{"compound": "NaPa3O8", "space_group": "No. 12", "method": "DFT-HSE06", "calculated bandgap energy [eV]": 4.7}
{"compound": "CaCdSn2O6", "space_group": "No. 146", "method": "DFT-HSE06", "calculated bandgap energy [eV]": 3.1}
{"compound": "Th2N2Te", "space_group": "No. 139", "method": "DFT-HSE06", "calculated bandgap energy [eV]": 2.4}
{"compound": "InAlSb2", "space_group": "No. 156", "method": "r2SCAN+rVV10", "calculated bandgap energy [eV]": 0.9}
{"compound": "MgMnSeS", "space_group": "No. 25", "method": "DFT-HSE06", "calculated bandgap energy [eV]": 3.4}
{"compound": "RhIrBeB2", "space_group": "No. 129", "method": "DFT-HSE06", "calculated bandgap energy [eV]": 0.0}
{"compound": "SrTh2N2H4", "space_group": "No. 139", "method": "DFT-r2SCAN", "calculated bandgap energy [eV]": 1.7}
{"compound": "cesium iodate", "space_group": "No. 160", "observed": "band gap 4.2 eV (powder)", "method": "DFT-HSE06", "calculated bandgap energy [eV]": 4.1}
{"compound": "Pb3Zr2TiO9", "space_group": "No. 156", "method": "DFT-HSE06", "calculated bandgap energy [eV]": 4.0}
{"compound": "Ti3Tc2C4", "space_group": "No. 166", "method": "DFT-r2SCAN", "calculated bandgap energy [eV]": 0.0}
{"compound": "Cs2Pb2ClF5", "space_group": "No. 44", "method": "DFT-HSE06", "calculated bandgap energy [eV]": 4.3}
{"compound": "Li2CdI4", "space_group": "No. 121", "method": "DFT-HSE06", "calculated bandgap energy [eV]": 4.0}
{"compound": "Ag3HS2", "space_group": "No. 166", "method": "GW (G0W0@r2SCAN)", "calculated bandgap energy [eV]": 2.7}
{"compound": "TlHg5Cl11", "space_group": "C2/m", "method": "DFT-HSE06", "calculated bandgap energy [eV]": 3.7}
{"compound": "RbNaSe", "space_group": "P4/nmm", "method": "DFT-HSE06", "calculated bandgap energy [eV]": 3.0}
{"compound": "Li2CS3", "space_group": "No. 15", "method": "DFT-r2SCAN", "calculated bandgap energy [eV]": 1.8}
{"compound": "Ba2SbI", "space_group": "No. 194", "method": "r2SCAN+rVV10", "calculated bandgap energy [eV]": 1.3}
{"compound": "half-Heusler ZrIrSb", "observed": "optical gap 1.9 eV (diffuse reflectance)", "method": "DFT-r2SCAN", "calculated bandgap energy [eV]": 1.7}
{"compound": "CsSb2F7", "space_group": "C2", "method": "PBE0", "calculated bandgap energy [eV]": 6.7}
{"compound": "indium(I) bromide", "space_group": "No. 63", "observed": "band gap 2.13 eV (an indirect exciton gap, at 2 K, by wavelength-modulated absorption, on a single crystal)", "method": "vdW-DF-cx", "calculated bandgap energy [eV]": 0.8}
{"compound": "Sr2CaPbO4", "space_group": "Fmm2", "method": "DFT-HSE06", "calculated bandgap energy [eV]": 3.3}
{"compound": "magnesium chloride fluoride", "space_group": "No. 129", "method": "DFT-HSE06", "calculated bandgap energy [eV]": 6.1}
{"compound": "LaRuCH2", "space_group": "No. 123", "method": "r2SCAN+rVV10", "calculated bandgap energy [eV]": 0.0}
{"compound": "CsRbPdP2", "space_group": "No. 63", "method": "DFT-HSE06", "calculated bandgap energy [eV]": 1.7}
{"compound": "CsCN3H4", "space_group": "No. 62", "method": "DFT-HSE06", "calculated bandgap energy [eV]": 5.4}
{"compound": "Pb3Zr2N2S2", "space_group": "P-3m1", "method": "DFT-PBEsol", "calculated bandgap energy [eV]": 0.0}
{"compound": "UNbVO8", "space_group": "P-1", "method": "r2SCAN+rVV10", "calculated bandgap energy [eV]": 1.5}
{"compound": "cubic cesium hexafluoroaluminate", "method": "DFT-HSE06", "calculated bandgap energy [eV]": 8.6}
{"compound": "LiSr2ReN4", "space_group": "No. 11", "method": "DFT-HSE06", "calculated bandgap energy [eV]": 2.9}
{"compound": "2H-molybdenum diselenide", "space_group": "No. 194", "observed": "band gap 1.1 eV (2H, bulk, indirect)", "method": "DFT-HSE06", "calculated bandgap energy [eV]": 1.4}
{"compound": "CoSc3O6", "space_group": "No. 146", "method": "DFT-HSE06", "calculated bandgap energy [eV]": 4.4}
{"compound": "CaGe3Te4", "space_group": "No. 221", "method": "DFT-HSE06", "calculated bandgap energy [eV]": 0.8}